DFT results

Formula & Space group & System & experiment & Method & Remark & Result \\
\hline
NbAu2 & Immm & - & - & PET-OMat-S (machine-learned potential) & - & lowest q = 0 optical phonon frequency ν_opt (minus sign if imaginary) 74.20 cm⁻¹ \\
monoclinic ZnHg₂Cd₂Se₃S₂ & Cm, monoclinic & +2% isotropic strain within the (100) plane & - & HSE06 & - & cell volume per atom 27.0 Å³/atom \\
Ga2BiSb & P-4m2 & P-4m2 order with 17% unlike pairs & - & MS1 & - & calculated bandgap energy 0.00 eV \\
orthorhombic Rh₂Ta & Cmmm, orthorhombic & - & - & r2SCAN & - & largest Rh–ligand distance in the first coordination shell 2.871 Å \\
Ta2IrAl5 & C2/m & - & - & PBEsol & - & heat of formation -0.26 eV/atom \\
hexagonal HfN & P-62m, hexagonal & -1.5% isotropic strain within the (0001) plane & unstrained HfN (Fm-3m): band gap = 0 eV (a metal, no gap) & r2SCAN & - & calculated bandgap energy 0.00 eV \\
monoclinic CrBiCl₆ & C2, monoclinic & lattice parameters set to BiCrBr₆ values & - & LAK & - & harmonic average of the effective mass of holes over crystal directions 4.003 mₑ; largest local spin magnetic moment μ_spin 2.937 μ_B \\
cubic RuTa₃ & Pm-3n, cubic & - & - & r2SCAN & - & cell volume per atom 17.0 Å³/atom \\
MnS & P63/mmc & - & MnS (α, Fm-3m): ordered moment = 5 μB (for Mn, low temperature, neutron diffraction) & LDA & - & DOS within ~0.2 eV of E_F 0.496 states/eV per atom; avg. Fermi velocity v_F 2.324 10⁵ m/s; largest local spin magnetic moment μ_spin 2.595 μ_B \\
Ir2NiCuAl4 & Amm2 & - & - & PBEsol & - & θ_D^el 414.2 K \\
tetragonal Au₂Pt₉Cr & P4/mmm, tetragonal & lattice parameters set to CrPt₉Cu₂ values & - & HISS & - & calculated bandgap energy 0.00 eV \\
orthorhombic Al₃Ga₅N₈ & Amm2, orthorhombic & - & - & r2SCAN & - & cell volume per atom 11.0 Å³/atom \\
SrMg2Sb2O8 & R-3 & +2.25% biaxial strain in the (0001) plane & - & HSE06 & - & calculated bandgap energy 3.54 eV \\
monoclinic Mn₂GeCl₆ & C2/m, monoclinic & AFM ↑↑↓↓ & - & OFR2 & - & magnetic moment 0.00 μB per atom \\
Sr2CdSb2 & Cmc21 & on the lattice of Ba2CdSb2 & - & HSE06 & - & calculated lowest direct bandgap 0.968 eV \\
monoclinic AlIn₅P₆ & Pm, monoclinic & lattice parameters set to In₅AlAs₆ values & - & r²SCANh & - & calculated bandgap energy 1.22 eV \\
trigonal SnFr₂H₆ & P-3m1, trigonal & - & - & HSE06 & - & cell volume per atom 19.4 Å³/atom \\
hexagonal EuCsTe₂ & P6₃/mmc, hexagonal & ε_[0001] = +2.4%, uniaxial & - & PBEsol & - & DOS within ~0.2 eV of E_F 1.379 states/eV per atom; spin polarisation near the Fermi level 81.99 %; largest local spin magnetic moment μ_spin 6.353 μ_B; strain energy 1.798 meV/atom; uniaxial tensile stress (negative in compression) 0.632 GPa \\
orthorhombic CrZrHf₂N₄ & Pmmm, orthorhombic & - & - & HSE06 & - & DOS within ~0.2 eV of E_F 0.228 states/eV per atom; spin polarisation near the Fermi level -4.01 %; Voigt–Reuss–Hill shear modulus 172.7 GPa; Young's modulus (Voigt–Reuss–Hill average) 421.3 GPa; largest local spin magnetic moment μ_spin 2.931 μ_B; Voigt-Reuss-Hill Poisson ratio ν_VRH 0.219 \\
rhombohedral ZnCo₄Si₃ & R3, rhombohedral & under biaxial strain of -2.4% in the (0001) plane, other dimensions fixed & - & PBEsol+DMFT & - & maximum dynamically screened moment of a d shell in the paramagnetic state 0.217 μ_B; maximum instantaneous local moment of a d shell 1.322 μ_B; mass enhancement factor 1.401 \\
rhombohedral Be₂HgMgTe₄ & R3m, rhombohedral & - & - & HSE06 & - & calculated lowest direct bandgap 1.667 eV; harmonic average of the effective mass of holes over crystal directions 0.288 mₑ \\
orthorhombic Al₂InAs₃ & Imm2, orthorhombic & ε_[001] = +1%, uniaxial & - & HSE06@PBE & - & calculated bandgap energy 1.76 eV \\
C6H6IP & P21/m & at 1 GPa & - & r²SCAN+D3(BJ) & - & calculated bandgap energy 2.59 eV \\
monoclinic GeCu₂O₄ & C2/c, monoclinic & under biaxial strain of -1.5% in the (110) plane, other dimensions fixed & unstrained GeCu2O4 (I41/amd): ordered moment = 0.89 μB (for Cu, 2 K, neutron powder diffraction) & r2SCAN & - & largest local spin magnetic moment μ_spin 0.668 μ_B; strain energy 4.715 meV/atom; average in-plane normal stress (+ tensile, − compressive) -4.172 GPa \\
rock-salt ZrN & Fm-3m, cubic & - & volume = 11.99 Å³/atom (diffraction) & PBEsol & - & cell volume per atom 11.8 Å³/atom \\
cubic Ir₃SmB & Pm-3m, cubic & under biaxial strain of +1.5% in the (001) plane, other dimensions fixed & - & TM & - & DOS within ~0.2 eV of E_F 1.721 states/eV per atom; spin polarisation near the Fermi level 68.34 %; largest local spin magnetic moment μ_spin 5.089 μ_B \\
BaLaFeNbO6 & I-4 & - & - & MS2 & doubtful & cell volume per atom 12.5 Å³/atom \\
tetragonal SrTe₃ & P-42₁m, tetragonal & - & - & PBEsol & - & m_e* 0.17 mₑ \\
YPd2Al3 & P6/mmm & - & - & HSE06 & without LO-TO splitting & highest-frequency Γ mode without LO–TO splitting 444 cm⁻¹ \\
FrMnSb & P4/nmm & - & - & PBEsol+SOC & - & largest local spin magnetic moment μ_spin 3.758 μ_B; maximum absolute m_orb over all atomic sites 0.046 μ_B \\
trigonal W₂SrO₆ & P-31m, trigonal & lattice parameters set to CaW₂O₆ values & - & r2SCAN & - & 589 nm reflectivity 6.881 %; index of refraction at 589 nm 1.711; absorption index k at 589 nm 0.008; index of refraction at 193 nm 1.738; absorption index k at 193 nm 0.856 \\
monoclinic Ir₂FeCr & P2/m, monoclinic & - & - & optB88-vdW & - & magnetic moment 0.26 μB per atom \\